Computed values

CsAu3Te2 (space group P-3m1) / r²SCAN+rVV10 shifted to the HSE06 gap / refractive index at long wavelengths 2.67 / electronic permittivity 7.12 / refractive index at 589 nm 2.98 / birefringence at long wavelengths 0.060 / birefringence at 589 nm 0.095 / onset of direct absorption at 1 per μm 2.70 eV
rhombohedral Bi2Te3 / r²SCAN+rVV10 shifted to the HSE06 gap / refractive index at long wavelengths 4.97 / electronic permittivity 24.7 / refractive index at 589 nm 6.97 / birefringence at long wavelengths 0.236 / birefringence at 589 nm 0.561 / onset of direct absorption at 1 per μm 1.09 eV [experiment: refractive index 9.2 (single crystal, at 11000 nm, 118 K, infrared), electronic permittivity 85 (in the basal plane)]
Co3NbO8 (space group P1) / r²SCAN+U shifted to the HSE06 gap / refractive index at long wavelengths 2.69 / electronic permittivity 7.26 / refractive index at 589 nm 3.07 / birefringence at long wavelengths 0.230 / birefringence at 589 nm 0.362 / onset of direct absorption at 1 per μm 2.32 eV
Sr3CeNp2N6 (space group C2/m) / r²SCAN shifted to the HSE06 gap / refractive index at long wavelengths 2.92 / electronic permittivity 8.51 / refractive index at 589 nm 2.48 / birefringence at long wavelengths 0.349 / birefringence at 589 nm 0.128 / onset of direct absorption at 1 per μm 1.20 eV
Ba2CoB2O6 (space group C2/m, No. 12) / r²SCAN+U shifted to the HSE06 gap / refractive index at long wavelengths 1.78 / electronic permittivity 3.18 / refractive index at 589 nm 1.81 / birefringence at long wavelengths 0.037 / birefringence at 589 nm 0.039 / Abbe number 52
double perovskite EuSr2SbO6 / r²SCAN shifted to the HSE06 gap / refractive index at long wavelengths 1.83 / electronic permittivity 3.35 / refractive index at 589 nm 1.86 / birefringence at long wavelengths 0.013 / birefringence at 589 nm 0.016 / Abbe number 38
Au2Rb5OCl (space group Immm, No. 71) / r²SCAN+rVV10 shifted to the HSE06 gap / refractive index at long wavelengths 1.87 / electronic permittivity 3.51 / refractive index at 589 nm 1.99 / birefringence at long wavelengths 0.086 / birefringence at 589 nm 0.172 / onset of direct absorption at 1 per μm 2.59 eV
Na3AlBr6 (space group Cmc21) / r²SCAN+rVV10 shifted to the HSE06 gap / refractive index at long wavelengths 1.70 / electronic permittivity 2.88 / refractive index at 589 nm 1.73 / birefringence at long wavelengths 0.009 / birefringence at 589 nm 0.010 / Abbe number 34
MnF4 (space group Cmce, No. 64) / r²SCAN+U+rVV10 shifted to the HSE06 gap / refractive index at long wavelengths 1.84 / electronic permittivity 3.38 / refractive index at 589 nm 1.90 / birefringence at long wavelengths 0.119 / birefringence at 589 nm 0.115 / Abbe number 16
TiMgCsBr6 (space group C2, No. 5) / r²SCAN+U+rVV10 shifted to the HSE06 gap / refractive index at long wavelengths 1.77 / electronic permittivity 3.12 / refractive index at 589 nm 1.82 / birefringence at long wavelengths 0.019 / birefringence at 589 nm 0.026 / onset of direct absorption at 1 per μm 3.79 eV
C7H6CuMo2N4O7 (space group P-1, No. 2) / r²SCAN+rVV10 shifted to the HSE06 gap / refractive index at long wavelengths 2.08 / electronic permittivity 4.35 / refractive index at 589 nm 2.18 / birefringence at long wavelengths 0.375 / birefringence at 589 nm 0.461 / Abbe number 15
KNa2HfCl8 (space group P2/m) / r²SCAN+rVV10 shifted to the HSE06 gap / refractive index at long wavelengths 2.24 / electronic permittivity 5.00 / birefringence at long wavelengths 1.387 / birefringence at 589 nm 0.738 / onset of direct absorption at 1 per μm 1.71 eV / calculated onset above band gap 0.00 eV